Simulation summary

crystal & space group & system & theory & remark & result & experimental value \\
\hline
orthorhombic V$_{2}$TiReS$_{8}$ & Pmm2, #25 & - & r2SCAN meta-GGA & doubtful: it includes the strain energy of another functional's geometry & energy of formation -1.0 eV per atom & - \\
Ta2Cr3Cu & R-3m & - & r2SCAN meta-GGA & - & volume 13 Å³ per atom & - \\
monoclinic CdSbSe$_{2}$Cl & C2/m, #12 & - & r²SCAN+D3(BJ)-ATM & doubtful & hole mass (harmonic mean over directions) 0.879 m_e & - \\
monoclinic Sc$_{6}$Bi$_{2}$SbS$_{3}$ & C2/m, #12 & at the lattice parameters of Sc$_{6}$Bi$_{2}$SbSe$_{3}$ & r2SCAN meta-GGA & - & density of states within about 0.4 eV of the Fermi level 0.511 states/eV per atom & - \\
InMnGaBr6 & P312 & - & GGA-PBEsol & - & energy of formation -0.8 eV per atom & - \\
Ca2YS3 & P-3m1 & - & HSE06 hybrid DFT & without LO-TO splitting & top optical phonon 310 cm⁻¹ & - \\
rhombohedral Bi$_{2}$S$_{2}$Se & R$\bar{3}$m, #166 & - & r²SCAN+D3(BJ) & - & lowest optical phonon at the zone centre (negative if imaginary) 42.40 cm⁻¹ & - \\
Ga2PAs & Cm & +1% biaxial strain in the (010) plane & evGW0@r²SCAN & - & computed band gap 2.0 eV & unstrained Ga2PAs (alloy, F-43m): band gap 2.0 eV (300 K) \\
trigonal Nb$_{2}$MoReSe$_{8}$ & P3m1, #156 & -1% (0001) biaxial strain & rVV10 & - & computed band gap 0.0 eV & - \\
orthorhombic TaV$_{2}$Ni$_{6}$Zn$_{3}$ & Cmmm, #65 & - & r²SCAN+rVV10 & - & energy of formation -0.2 eV per atom & - \\
monoclinic Mn$_{4}$Bi$_{3}$ & C2/m, #12 & - & HISS & - & computed band gap 0.0 eV & - \\
tetragonal LiNbPt$_{2}$ & P4/mmm, #123 & +2% (001) biaxial strain & HSE06 hybrid DFT & - & computed band gap 0.0 eV & - \\